Calculated properties

In2AlSb3 [#119] by HSE06@PBE → theoretical Eg (direct) 0.906 eV
AgCuAl2 (1 0 0) surface [#44], slab thickness = 4.4 Å by DFT (PBE) → electronic density of states near the Fermi level (within about 0.2 eV) 0.508 states/eV per atom
Ru4Cu3Al3 [#12] by PET-OMat-S (machine-learned potential) → ΔEf -0.2 eV/atom
InGaPSb (11-20) surface [#156], slab thickness = 6.3 Å by DFT (LDA) → E_vac − E_VBM 5.0 eV
BiSbSeTe2 [#160], free-standing 2D crystal, 1-layer-thick film by PBE+D3(BJ) → average nearest-neighbor distance ⟨dNN⟩ 3.005 Å, thickness d from the bottommost to the topmost atom 7.176 Å, a-axis lattice constant 4.209 Å
WSTe [#186], free-standing 2D crystal, 1-layer-thick film by DFT (LDA) → theoretical Eg (direct) 1.672 eV
InGa3Te2Se2 [#156], V_Te[0] center (next to 3 Ga), 32-atom host supercell, chemical potentials taken from the elemental phases by MACE-MPA-0+D3(BJ) (machine-learned potential) → E_f 2.3 eV
beta-Si3N4 [P63/m], (0001) surface, 5.9 Å film by DFT (PBEsol) → E_vac − E_CBM 4.0 eV [observed: Si3N4 (amorphous): electron affinity 2.1 eV]
MnP-type palladium monogermanide (1 0 0) surface [#62], slab thickness = 8.8 Å by DFT (PBE) → theoretical band gap 0.0 eV
Ba2CoCuO6 [#164] by SevenNet-0 (machine-learned potential) → θD^el 262.2 K
CuPt-ordered GaAlAs2 (11-20) surface [#160], slab thickness = 8.1 Å by hybrid DFT (HSE06) → theoretical Eg (direct) 2.121 eV
Al5As3Sb2 [#160] by DFT (PBE) → mass per unit volume 3.841 g/cc, average nearest-neighbor distance ⟨dNN⟩ 2.523 Å, a-axis lattice constant 4.191 Å, c 51.43 Å, average distance d_avg from Al to the 4 nearest atoms 2.570 Å
SnGe2CSi8 [#5] by DFT (LDA) → mean atomic volume 19 Å³/atom
In3SbS4 [#217] by WC → electron effective mass 0.32 m₀
Li2CuW2O8 [#2] by DFT (PBE) → a-axis lattice constant 5.095 Å, unit-cell parameter b 5.471 Å, c 5.981 Å, mass per unit volume 6.495 g/cc, average nearest-neighbor distance ⟨dNN⟩ 1.879 Å, average distance d_avg from W to the 5 nearest atoms 1.899 Å [observed: a = 4.962, b = 5.492, c = 5.884 Å (powder XRD, on the paper's own axes)]
SiSn (0 0 1) surface [#51], H-capped slab of thickness 6.0 Å by DFT (PBE) → theoretical Eg (direct) 1.104 eV